Sn$_{2}$AlCuP$_{4}$ [I$\bar{4}$, tetragonal], gap: HSE06, wavelength: 589, thickness: 100 by an independent-particle absorption spectrum (r2SCAN, shifted to HSE06's gap) => theoretical optical absorption edge minus bandgap 0.08 eV, index of refraction at 589 nm 4.14, 589 nm birefringence 0.123
Mg3CdTa2O9 [P3c1] by r2SCAN meta-GGA => ΔE$_{f}$ -2.9 eV/atom
molybdenum diphosphide [P$\bar{6}$m2, hexagonal] by GGA-PBEsol => fully quasi-harmonic average linear thermal expansivity at room temperature using the PBEsol functional 4.5 ppm/K, magnitude ratio of negative to positive mode contributions to the CTE at room temperature (PBEsol) 0.0 %
CaNiH3 [Pm-3m], compare: mixture by GGA-PBEsol => GGA-PBEsol atomic volume 8.42 A^3/atom, PBEsol formation energy -0.553 eV/atom; vs measured: volume = 8.96 Å³/atom (diffraction)
AcB$_{6}$ [Pm$\bar{3}$m, cubic] by GGA-PBEsol => V/N 10 A^3/atom
Hg$_{2}$Si$_{2}$O$_{5}$ [C2, monoclinic] by HSE06 hybrid DFT => theoretical minimum direct energy gap 4.66 eV, mass density 5.32 g cm⁻³, energy relative to competing phases 17 meV atom⁻¹
AlCuSi$_{2}$P$_{4}$ [Pmn2$_{1}$, orthorhombic] by r2SCAN meta-GGA => V/N 18 A^3/atom
Ta$_{4}$Sc$_{2}$O$_{2}$Se$_{11}$ [C2/m, monoclinic] by HSE06 hybrid DFT => theoretical E$_{gap}$ 0.2 eV